Calculated properties

potassium calcium magnesium arsenide K2CaMgAs2 [No. 115] | HISS | B0 27 GPa
Sc3Al2GaN6 [P3m1] | r2SCAN+D3(BJ) | static k value 11.3
zirconium palladium boride ZrPd3B [No. 221] | MACE-MPA-0 (machine-learned potential) | longitudinal sound velocity vl (polycrystalline) 4.670 km s⁻¹ | vt (polycrystal) 1.402 km s⁻¹ | Debye temperature ΘD from the average sound velocity 190.9 K
GaAl2BN4 [No. 121], under 3 GPa pressure | LC-ωPBE | calculated lowest direct bandgap 9.510 eV
strontium titanium oxide SrTiO3 [No. 62], at the lattice parameters of CaTiO3 | r2SCAN | ⟨ε∞⟩ 5.569 | orientationally averaged refractive index in the long-wavelength limit 2.360; vs observed: unstrained SrTiO3 (Pm-3m): electronic permittivity = 6.1 (from refractive index squared), refractive index = 2.49 (average index)
Mn2RuC6N6 [No. 162] | LAK (remark: not the ground state) | maximum site-projected spin moment 4.510 μB
tin lead carbide SnPb5C2 [No. 82] | PBEsol | ΔEf 0.97 eV atom⁻¹
intermetallic V2MoFe [No. 225] | PBEsol | VRH Poisson's ratio 0.295 | longitudinal sound velocity vl (polycrystalline) 6.982 km s⁻¹ | vt (polycrystal) 3.765 km s⁻¹ | Debye temperature ΘD from the average sound velocity 537.5 K
AuAsO2 [No. 11] | DD-RSH-CAM | calculated bandgap energy 2.82 eV
In2Al2SbAs3 [Cm] | LDA | mh* (harmonic average over directions) 0.096 mₑ
intermetallic BaMgCd [No. 187], at the lattice parameters of BaMgAg | PBEsol (remark: without LO-TO splitting) | highest-frequency Γ mode without LO–TO splitting 230 cm-1
KAuI2 [P63/mmc] | PET-MAD-S 1.6 (machine-learned potential) (remark: doubtful: it relaxed to a cell whose proportions differ from the given one's by over 8%) | B0 8 GPa
B-V2O5 [C2/c] | GW (G₀W₀@HSE06) | calculated bandgap energy 2.85 eV; vs observed: V2O5 (orthorhombic layered (Pmmn)): optical gap = 2.3 eV (single crystal, 300 K, transmission EELS)
iridium palladium nickel germanide IrPdNi2Ge2 [No. 99] | HSE06 | calculated bandgap energy 0.00 eV
intermetallic NiSc [No. 63] | r2SCAN (remark: without LO-TO splitting) | highest-frequency Γ mode without LO–TO splitting 244 cm-1
palladium antimonide PdSb2 [No. 58] | SCAN+rVV10 | electronic density of states near the Fermi level (within about 0.2 eV) 0.352 states/eV per atom
CaSnAs2O8 [No. 12] | r2SCAN | ΔEf -1.88 eV atom⁻¹
intermetallic MnFeNi [No. 44] | PBEsol (remark: doubtful) | lowest zone-center optical phonon frequency (negative if imaginary) 186.1 cm-1
Mg3ZnSe2Te2 [No. 160] | HSE06 | calculated bandgap energy 2.23 eV
tetragonal LaVO4 | optB88-vdW | average volume per atom 15.5 A^3/atom; vs observed: LaVO4 (P21/c): volume = 13.91 Å³/atom (diffraction)
Cs2SrPb2Se2S2 [No. 12] | r2SCAN | average volume per atom 35.3 A^3/atom
intermetallic Nb3Cu [No. 223] | PBEsol | B0 184 GPa
BaMgCu2V2O8 [No. 147] | r2SCAN+D3(BJ)-ATM | static k value 11.5
intermetallic HfAuCuIn [No. 216] | TPSS | electronic density of states near the Fermi level (within about 0.2 eV) 0.334 states/eV per atom | average Fermi velocity 7.150 10⁵ m/s